Simulation summary

Measurements on Ba2ZnWO6 (Fm-3m) find a = 8.118 Å (diffraction). Ba2ZnWO6 (Fm-3m) was studied in PBEsol, where its a equals 8.089 Å, its mass density equals 7.778 g/cm3 and its average nearest-neighbor distance equals 2.135 Å. In experiments on HgF2 (Fm-3m), a = 5.537 Å. Within PBEsol, mercuric fluoride (Fm3̄m) is found to have an a of 5.546 Å, a mass density of 9.291 g/cm3 and an average nearest-neighbor distance of 2.401 Å. Experiment gives K (Im-3m) a = 5.344 Å (bcc, 298 K) and a density of 0.86 g/cm³ (cubic, 293 K). Within PBEsol, potassium (Im3̄m) is found to have an a of 5.217 Å, a mass density of 0.914 g/cm3, an average nearest-neighbor distance of 4.518 Å and a minimum K–neighbor distance d_min of 4.518 Å. As measured, CuBr (F-43m) at ambient pressure has a density of 5.05 g/cm³. As measured, CuBr (γ, cubic, F-43m) at ambient pressure has a = 5.69 Å. zinc-blende copper(I) bromide (at a pressure of 0.5 GPa) was studied in PBEsol, where its a equals 5.573 Å, its mass density equals 5.505 g/cm3, its average nearest-neighbor distance equals 2.413 Å, its smallest first-neighbour distance of copper equals 2.413 Å, its distance from copper to the furthest atom in its first coordination sphere equals 2.413 Å and its relative volume change equals -0.842 %. Within PBEsol, Zn₂SSe (P4̄m2) is found to have an a of 3.883 Å, a c-axis length of 5.489 Å, a mass density of 4.851 g/cm3, an average nearest-neighbor distance of 2.357 Å, a smallest first-neighbour distance of zinc of 2.336 Å and a distance from zinc to the furthest atom in its first coordination sphere of 2.421 Å. In experiments on PbTiO3 (P4mm), a = 3.899, c = 4.15 Å (298 K, diffraction) and the density is 7.78 g/cm³ (ceramic). tetragonal PTO (P4mm) was studied in PBEsol, where its a equals 3.864 Å, its mass density equals 7.939 g/cm3 and its average nearest-neighbor distance equals 1.992 Å. B₂NAs (P4̄m2) (-3% [110] uniaxial strain) was studied in r2SCAN, where its a equals 2.957 Å, its c-axis length equals 4.303 Å, its mass density equals 4.883 g/cm3, its average nearest-neighbor distance equals 1.771 Å, its smallest first-neighbour distance of arsenic equals 1.971 Å and its distance from arsenic to the furthest atom in its first coordination sphere equals 1.971 Å. As measured, Be (P63/mmc) has a = 2.27, c = 3.59 Å (hexagonal) and a density of 1.84 g/cm³ (fibre). beryllium (P6₃/mmc) was studied in PBEsol, where its a equals 2.255 Å, its c-axis length equals 3.568 Å, its mass density equals 1.905 g/cm3, its average nearest-neighbor distance equals 2.208 Å, its smallest first-neighbour distance of beryllium equals 2.208 Å and its distance from beryllium to the furthest atom in its first coordination sphere equals 2.255 Å. Experimentally, BaAlSiH (P3m1) has a = 4.309 Å (powder). BaAlSiH (P3m1) was studied in PBEsol, where its a equals 4.300 Å, its c-axis length equals 5.082 Å, its mass density equals 3.946 g/cm3, its average nearest-neighbor distance equals 2.140 Å, its smallest first-neighbour distance of silicon equals 2.512 Å and its distance from silicon to the furthest atom in its first coordination sphere equals 2.512 Å. When unstrained WC (P-6m2) is measured, the density is 15.5 g/cm³ (ceramic, true specific gravity). When unstrained WC (α, hexagonal, P-6m2) is measured, a = 2.906, c = 2.839 Å. Within PBEsol, hexagonal tungsten carbide (P6̄m2) (under biaxial strain of +3% in the (0001) plane) is found to have an a of 2.985 Å, a c-axis length of 2.797 Å, a mass density of 15.06 g/cm3, an average nearest-neighbor distance of 2.220 Å, a smallest first-neighbour distance of carbon of 2.220 Å and a distance from carbon to the furthest atom in its first coordination sphere of 2.220 Å. In experiments on unstrained ZnCu (zhanghengite, Pm-3m), the density is 8.32 g/cm³ (calculated from X-ray cell). In experiments on unstrained ZnCu (β', B2, Pm-3m), a = 2.94 Å (phase below 450 °C). β-brass (ZnCu) (Pm3̄m) (under biaxial strain of +1% in the (111) plane) was studied in PBEsol, where its a equals 2.923 Å, its mass density equals 8.574 g/cm3, its average nearest-neighbor distance equals 2.504 Å, its smallest first-neighbour distance of zinc equals 2.504 Å, its distance from zinc to the furthest atom in its first coordination sphere equals 2.540 Å and its relative change in the (111) interplanar spacing equals -0.614 %. As measured, NaCoO2 (R-3m) has a = 2.888, c = 15.599 Å (rhombohedral layered, 300 K, hexagonal setting, powder XRD). Within r2SCAN, O3-sodium cobalt oxide is found to have an a of 2.885 Å, a c-axis length of 15.44 Å, a mass density of 5.099 g/cm3, an average nearest-neighbor distance of 2.027 Å, a smallest first-neighbour distance of oxygen of 1.935 Å and a distance from oxygen to the furthest atom in its first coordination sphere of 1.935 Å.